We ran PBEsol on MgZn2S3 (R3m) and found that its lattice constant a is 3.851 Å, its unit cell dimension c is 28.45 Å, its density is 3.426 g cm⁻³, its mean nearest-neighbour distance is 2.339 Å and its minimum atomic pair distance r_min is 2.320 Å.
We ran PBEsol on the Sn_Si defect in tetragonal WSi2 (1 in every 18 substituted) and found that its lattice constant a is 3.229 Å, its unit cell dimension c is 7.892 Å, its average distance from the dopant site to its 10 nearest neighbors is 2.696 Å and its volume change per atom is 2.503 %.
When GaSbTe3 (R3m) is calculated with PBE+D3(BJ), the lattice constant a is 4.124 Å, the unit cell dimension c is 29.11 Å, the density is 6.673 g cm⁻³, the mean nearest-neighbour distance is 2.901 Å and the average spacing between adjacent layers is 9.704 Å.
We ran PBEsol on Sn3Si (I-42d) and found that its lattice constant a is 7.895 Å, its unit cell dimension c is 6.139 Å, its density is 6.670 g cm⁻³, its mean nearest-neighbour distance is 2.818 Å and its minimum atomic pair distance r_min is 2.735 Å.
We ran PBEsol on rocksalt ZrC and found that its lattice constant a is 4.668 Å, its density is 6.743 g cm⁻³, its mean nearest-neighbour distance is 2.334 Å and its minimum atomic pair distance r_min is 2.334 Å. In the lab, it shows a = 4.689 Å (NaCl type) and a density of 6730 kg/m³.
When Ge11Si (P3m1) is calculated with PBEsol, the lattice constant a is 4.006 Å and the unit cell dimension c is 19.61 Å.
When TiSn2S3Se3 (P3m1) is calculated with PBE+D3(BJ), the lattice constant a is 3.665 Å and the unit cell dimension c is 17.60 Å.
When K2CdSe2O6 (R-3m) is calculated with PBEsol, the lattice constant a is 5.701 Å and the unit cell dimension c is 18.93 Å. When it is measured, a = 5.697, c = 18.949 Å (298 K, diffraction).